DFT results

Crystal, Symmetry, System, Method, Remark, Result, measured
Ta3Mo3Al2C4, #156, -, MACE-MPA-0 (machine-learned potential), -, B_0 200 GPa, -
TaW3S6Te2, #156, -, optB86b-vdW, doubtful, electronic density of states near the Fermi level (within about 0.4 eV) 0.242 states/eV per atom, -
Pb, -, "film, in (0001) orientation,, ≈15-Å-thick layer", GGA-PBEsol, -, electronic density of states near the Fermi level (within about 0.2 eV) 0.686 states/eV per atom, -
GaSe, P63/mmc, "(10-10) surface, 6.5 Å film", GGA-PBE, -, electronic density of states near the Fermi level (within about 0.2 eV) 0.385 states/eV per atom, -
SnGeSe2, P21/m, "sheet, 1 layer", rev-vdW-DF2, doubtful, IP 4.49 eV, -
C49-TiSi2(001) surface, -, 5.3-Å-thick slab, GGA-PBE, -, electronic density of states near the Fermi level (within about 0.2 eV) 0.498 states/eV per atom, -
SnGe2SiO8, P2, -, GGA-PBE, doubtful, orientationally averaged effective hole mass (harmonic average) 2.124 m_0, -
AgCuS, #63, -, HSE, -, calculated minimum vertical band gap 1.099 eV, "AgCuS (room-temperature orthorhombic (beta), Cmc21): band gap 0.9 eV (optical diffuse reflectance)"
CaCl2, #166, "two-dimensional (2D) nanosheet, 3 ML", rev-vdW-DF2, -, mean nearest-neighbor separation 2.744 Å; thickness between the outermost atoms 14.25 Å; average interlayer distance d 5.718 Å, -
Al2NP, #156, "Hg incorporated on the Al sublattice (3-fold site), 1 in every 18, with -0.5% equibiaxial strain parallel to (0001) in the ordered crystal's frame", GGA-PBEsol, -, a 3.440 Å; c lattice constant 5.874 Å; mean dopant–neighbour distance over the 3 closest atoms 2.429 Å; atomic volume change ΔΩ/Ω_0 1.562 %, -
WTi4C5, R-3m, "Nb substituting for Ti (site 2 of 2), 25% Nb", r²SCAN, -, electronic density of states near the Fermi level (within about 0.4 eV) 0.290 states/eV per atom, -
Ba2ZrNbO6, P4/mmm, "neutral Nb interstitial, 30-atom cell, from the pure elements", PW91, doubtful: it includes the strain energy of another functional's geometry, energy of formation 7.37 eV, -
ordered Sc0.5In0.5N, #123, "Cd incorporated on the In sublattice, sublattice concentration 1/8", GGA-PBE, doubtful, net spin magnetic moment per cell 0.000 μ_B; max. atomic spin moment m_s 0.000 μ_B, -
rhombohedral CrBr3, -, -, HSE, -, calculated band-gap energy 2.89 eV, "optical gap 1.68 eV (4.2 K, optical absorption)"
MoVS2Te2, P3m1, "neutral H interstitial, 24-atom cell, from the pure elements", DFT-LDA, doubtful: it includes the strain energy of another functional's geometry, energy of formation -0.47 eV, -
MnBi2Te4, -, "two-dimensional (2D) nanosheet, biaxially strained in-plane by +0.8%", GGA-PBEsol, -, a 4.285 Å; thickness between the outermost atoms 10.66 Å, -